Calculated properties

optB88-vdW run on CuInCl4 (P2/m) finished: mean electron effective mass = 0.55 electron masses
PBE0@PBE run on rock-salt NaF (Fm-3m), +1% uniaxial strain along [110] finished: computed band gap = 8.98 eV [measured: unstrained NaF (Fm-3m): band gap 11.5 eV (approximate value)]
PBE run on Pb2Sn4S3Se3 (Pm), -1% uniaxial strain along [001] finished: longest distance from S to its first shell of neighbours = 3.164 Å
r2SCAN run on GeSi7C7Sn (P3m1) (remark: doubtful: it includes the strain energy of another functional's geometry) finished: formation energy = 0.07 eV per atom
LDA run on zinc-blende GaAs (F-43m), -3% biaxial strain in the (001) plane, other dimensions held finished: lowest optical phonon at the zone centre (negative if imaginary) = 289.0 cm⁻¹
LDA run on ZrTiC2 (P4/mmm) finished: density of states within about 0.2 eV of the Fermi level = 0.154 states/eV per atom, mean Fermi velocity = 5.059 10⁵ m/s, energy relative to the C2/m structure = 23.68 meV/atom
PBE+D3(BJ) run on Ga4S3Se3 (P2/m) finished: volume = 20.4 Å³ per atom
LDA run on gallium aluminum nitride GaAlN2 (R3m), (0001)-plane biaxial strain: +2% finished: lowest optical phonon at the zone centre (negative if imaginary) = 182.7 cm⁻¹
r2SCAN run on AlTaO4 (Cmc21), +2.25% shear strain between [001] and [010] finished: mean distance to the nearest neighbour = 1.834 Å, shortest distance from Al to its first shell of neighbours = 1.785 Å, longest distance from Al to its first shell of neighbours = 1.943 Å
PBEsol run on GdLaNi4 (F-43m), on the lattice of GdLaPt4 finished: mean distance to the nearest neighbour = 2.830 Å, mean distance from the Ni site to its 6 nearest neighbours = 2.716 Å
PBEsol run on barium calcium titanium oxide Ba2CaTi3O9 (Amm2), (001)-plane biaxial strain: +1.5% finished: hole mass (harmonic mean over directions) = 1.258 m_e
r2SCAN run on Si4GeC3 (P-43m) (remark: doubtful) finished: density of states within about 0.2 eV of the Fermi level = 0.091 states/eV per atom
rev-vdW-DF2 run on Ge2BiSbS5 (R3m), +3% uniaxial strain along [1-100] finished: energy relative to the unstrained cell = 3.645 meV/atom, uniaxial stress, positive in tension = 1.711 GPa
CHGNet 0.3.0 (machine-learned potential) run on In2MnFeO6 (P-6m2), +1.12% shear strain between [0001] and [1-100] finished: energy relative to the unstrained cell = 0.278 meV/atom, shear stress = 0.652 GPa
PET-MAD-S 1.6 (machine-learned potential) run on titanium hafnium silicide TiHfSi (P63/mmc) finished: shear modulus (Hill average) = 71.10 GPa, Young's modulus (Hill average) = 179.8 GPa, elastic constant C11 = 229.8 GPa, elastic constant C12 = 104.9 GPa, elastic constant C13 = 67.50 GPa, elastic constant C33 = 213.1 GPa
MACE-MPA-0 (machine-learned potential) run on ruthenium cobalt iridium silicide RuCoIrSi6 (I4mm) finished: volume = 14.5 Å³ per atom
LDA run on cotunnite hafnium oxide, (010)-plane biaxial strain: +1% finished: computed band gap = 3.04 eV [measured: HfO2 (phase not stated): band gap 5.6 eV (approximate, gate dielectric)]
PBEsol run on rock-salt magnesium selenide (Fm-3m), (111) biaxial strain, ε∥ = +2.4%, ε⊥ = 0 finished: mean electronic relative permittivity = 6.701, long-wavelength refractive index (mean over directions) = 2.589, birefringence (extraordinary less ordinary index) = -0.004 [measured: unstrained MgSe (rock salt, Fm-3m): electronic permittivity 5.9, refractive index 2.44 (at 589 nm)]
LDA run on wurtzite AlN (P63mc), +0.8% uniaxial strain along [0001] (remark: without LO-TO splitting) finished: highest zone-center phonon frequency = 726 cm⁻¹ [measured: AlN (F-43m): highest zone-centre phonon 646 cm⁻¹ (film, infrared spectroscopic ellipsometry)]
SevenNet-l3i5 (machine-learned potential) run on ZnBi intermetallic (Pbca), (001)-plane biaxial strain: -0.8% finished: volume = 28.3 Å³ per atom [measured: unstrained ZnBi (P63mc): volume 33.44 Å³/atom (diffraction)]
MACE-MPA-0 (machine-learned potential) run on lutetium indium oxide LuInO3 (C2/m) finished: volume = 13.9 Å³ per atom
PBE run on silver yttrium germanide AgY2Ge2 (P4/mbm) finished: lattice constant a = 7.150 Å, lattice constant c = 4.275 Å, density = 6.548 g/cm³, mean distance to the nearest neighbour = 2.761 Å, shortest distance from Ag to its first shell of neighbours = 2.818 Å, longest distance from Ag to its first shell of neighbours = 2.818 Å
LDA run on iron nickel boride Fe3NiB2 (Fmm2), [001], [100] shear strain component = +3.38% finished: net magnetic moment = 0.83 μB per atom
LDA run on indium monosulfide (P63mc) finished: computed band gap = 0.54 eV [measured: InS (orthorhombic, Pnnm): band gap 2.11 eV (single crystal, 10 K, optical absorption)]
PBEsol run on magnesium iron gallium oxide MgFeGa4O8 (F-43m), 9 GPa (remark: doubtful) finished: density of states within about 0.4 eV of the Fermi level = 0.202 states/eV per atom, spin polarisation near the Fermi level = -97.04 %
PET-OMAD-S (machine-learned potential) run on Sn2Si3Ge5 (R3m) finished: shear modulus (Hill average) = 31.04 GPa, Young's modulus (Hill average) = 79.80 GPa, elastic constant C11 = 107.8 GPa, elastic constant C12 = 40.58 GPa, elastic constant C13 = 35.21 GPa, elastic constant C33 = 120.3 GPa
MACE-MPA-0 (machine-learned potential) run on Fe5Pt3 intermetallic (Im-3m) finished: elastic constant C11 = 189.8 GPa, elastic constant C12 = 229.3 GPa, elastic constant C44 = 125.8 GPa
revPBE+SOC run on dhcp palladium, (0001) biaxial strain, ε∥ = +3%, ε⊥ = 0 finished: density of states within about 0.2 eV of the Fermi level = 2.309 states/eV per atom, mean Fermi velocity = 2.008 10⁵ m/s
optB88-vdW run on zirconium titanium nitride Zr5TiN6 (C2/m) finished: density of states within about 0.4 eV of the Fermi level = 0.380 states/eV per atom
PBEsol run on β-tridymite SiO2 (P63/mmc), +0.8% uniaxial strain along [0001] finished: mean transverse strain = -0.215 %
PBEsol run on hafnium zirconium vanadium selenide HfZrVSe6, 2D sheet, strained +2% along both in-plane axes (remark: doubtful) finished: height between the outermost atoms = 10.44 Å, longest distance from Se to its first shell of neighbours = 2.988 Å
PET-MAD-S 1.6 (machine-learned potential) run on Ru2NiAl3 (Pmmm), +1.5% uniaxial strain along [100] finished: energy relative to the unstrained cell = 2.012 meV/atom, uniaxial stress, positive in tension = 3.340 GPa